Calculated properties

- KSb5S8 in Pc: B3LYP (remark: it relaxed far from the starting structure) calculated band gap 2.89 eV [expt.: optical gap 1.82 eV (crystalline)]
- SmCrO3 in Pnma: DFT (LDA) (remark: 4f levels left out) calculated band gap 1.14 eV
- α-Cs3Sb2Cl9 in P321, on the r2SCAN+rVV10 structure: r²SCAN0 calculated band gap 3.70 eV [expt.: optical gap 2.96 eV (powder, diffuse reflectance)]
- titanite-type CaSi2O5 in C2/c: HSEsol calculated band gap 7.01 eV